{"compound": "β-molybdenum disilicide", "space_group": "P6222, No. 180", "system": "(10-10)-plane biaxial strain: +1.6%", "method": "PET-OMat-S+D3(BJ) (machine-learned potential)", "volume [Å³ per atom]": 13, "expt.": "unstrained MoSi2 (I4/mmm): volume 13.42 Å³/atom (diffraction)"}
{"compound": "cubic intermetallic MgZrIrAl", "space_group": "F-43m, No. 216", "method": "DFT-PBEsol", "hole mass (harmonic mean over directions) [m_e]": 0.618, "shear modulus (Hill average) [GPa]": 64.80, "Young's modulus (Hill average) [GPa]": 170.0, "elastic constant C11 [GPa]": 194.5, "elastic constant C12 [GPa]": 128.7}
{"compound": "trigonal BaNbO8P2", "space_group": "P-3m1, No. 164", "method": "PBEsol+DMFT", "largest lasting moment of a d shell in the paramagnet [μB]": 0.880, "largest instantaneous moment of a d shell [μB]": 1.487}
{"compound": "Mo5Sn", "space_group": "Cmmm", "method": "AM05", "density of states within about 0.2 eV of the Fermi level [states/eV per atom]": 0.936}
{"compound": "hexagonal intermetallic Y3AuZn2Al3", "space_group": "P-62m, No. 189", "method": "LAK", "density of states within about 0.2 eV of the Fermi level [states/eV per atom]": 0.410}
{"compound": "monoclinic C16F8I2", "space_group": "P21/c, No. 14", "system": "4 GPa", "method": "TASK", "calculated smallest direct gap [eV]": 2.347}
{"compound": "Rb2Hg3Ti2S8", "space_group": "P-1", "system": "on the lattice of Rb2Hg3Sn2S8", "method": "DSH", "calculated smallest direct gap [eV]": 3.838}
{"compound": "triclinic In2AlGaSe4 (indium aluminum gallium selenide)", "space_group": "P1, No. 1", "method": "DFT-PBEsol", "hole mass (harmonic mean over directions) [m_e]": 0.302}
{"compound": "orthorhombic intermetallic Ir5Co", "space_group": "Amm2, No. 38", "system": "spin spiral with a rotation angle of 90°", "method": "DFT-PBEsol", "magnetic moment [μB per atom]": 0.0}
{"compound": "cubic Cu2O (dicopper oxide)", "space_group": "Fm-3m, No. 225", "method": "DFT-HSE06", "calculated band gap [eV]": 0.0, "expt.": "Cu2O (Pn-3m): band gap 2.17 eV (0 K)"}
{"compound": "PdO2F", "space_group": "C2221", "method": "PET-OMat-S (machine-learned potential)", "shear modulus (Hill average) [GPa]": 21.89, "Young's modulus (Hill average) [GPa]": 55.63, "Poisson's ratio (Hill average)": 0.271, "longitudinal speed of sound in a polycrystal [km/s]": 3.623, "transverse speed of sound in a polycrystal [km/s]": 2.031, "elastic Debye temperature [K]": 291.4}
{"compound": "α-cristobalite GeO2", "space_group": "P41212", "system": "-1.6% uniaxial strain along [110]", "method": "DFT-PBEsol", "volume [Å³ per atom]": 15, "expt.": "unstrained GeO2 (P42/mnm): volume 9.26 Å³/atom (diffraction)"}